Calculated properties

Formula & Space group & Case & Functional & Remark & Result & lab value \\
\hline
Ca4MgTe5 & R-3m & - & optB88-vdW & doubtful: it includes the strain energy of another functional's geometry & enthalpy of formation -1.57 eV atom⁻¹ & - \\
CuAuHgSiSe4 & I-4 & - & r²SCAN & doubtful: the cell and its end members may not have kept one structure & Cu₂HgSiSe₄–Au₂HgSiSe₄ mixing energy (I-42m endmembers as reference) -1.417 meV/atom & - \\
CrIr₅ & Cmmm, No. 65 & - & MACE-MPA-0 (machine-learned potential) & - & bulk modulus B 378 GPa & - \\
RbLaSnBr6 & P312 & +2% biaxial strain in the (11-20) plane, other dimensions held & sX-LDA & - & calculated E_gap 3.97 eV & - \\
MnCo₂ & Fd-3m, No. 227 & - & GGA-PBEsol & - & lowest optical phonon frequency at Γ (imaginary shown as negative) 146.5 1/cm & - \\
ordered Sn₀.₂Ge₀.₈ & R3m, No. 160 & - & DFT-LDA & - & density of states N(E) averaged over approximately EF ± 0.2 eV 0.037 states/eV per atom & - \\
BaLaTi₂O₆ & P4/mmm, No. 123 & - & DFT-LDA & doubtful: it includes the strain energy of another functional's geometry & enthalpy of formation -3.58 eV atom⁻¹ & - \\
InGaB₂As₃Sb & Cm, No. 8 & - & OFR2 & doubtful: it includes the strain energy of another functional's geometry & enthalpy of formation 0.05 eV atom⁻¹ & - \\
CaMgS₂O₈ & P-3m1, No. 164 & - & HSE & - & calculated smallest valence-to-conduction band gap at the same k-point 7.840 eV & - \\
TaNi & P4/nmm, No. 129 & - & r²SCAN+rVV10 & - & density of states N(E) averaged over approximately EF ± 0.2 eV 0.499 states/eV per atom; Fermi velocity averaged over the Fermi surface 4.587 10⁵ m/s & - \\
Cr₂InB₂ & Cmmm, No. 65 & +1.5% uniaxial strain parallel to [010] & r²SCAN & - & V/N 10.8 Å^3/atom & - \\
tetragonal strontium carbide & - & biaxial ε∥ = +2.4%, (110) plane & AM05 & - & V/N 19.5 Å^3/atom & unstrained SrC2 (I4/mmm): volume = 19.09 Å³/atom (diffraction) \\
ordered HgPbTe₁.₅Se₀.₅ & Fmm2, No. 42 & - & GGA-PBEsol & doubtful: the cell and its end members may not have kept one structure & HgPbSe₂–HgPbTe₂ mixing energy (P-4m2 endmembers as reference) 0.172 meV/atom & - \\
RbSnH & Ama2, No. 40 & - & r²SCAN & without LO-TO splitting & top zone-centre optical mode 1553 1/cm & - \\
NbMoW₁₀ & P-1, No. 2 & - & HISS & - & V/N 15.8 Å^3/atom & - \\
Cd2AsI & I-42d & at 2 GPa & SevenNet-0 (machine-learned potential) & without LO-TO splitting & top zone-centre optical mode 228 1/cm & - \\